TbMn6Ge6 (P6/mmm): theory against experiment

Lattice constant a
- calculated, PBE: 5.192 Å
- measured: 5.232 Å

Lattice constant c
- calculated, PBE: 8.135 Å
- measured: 8.169 Å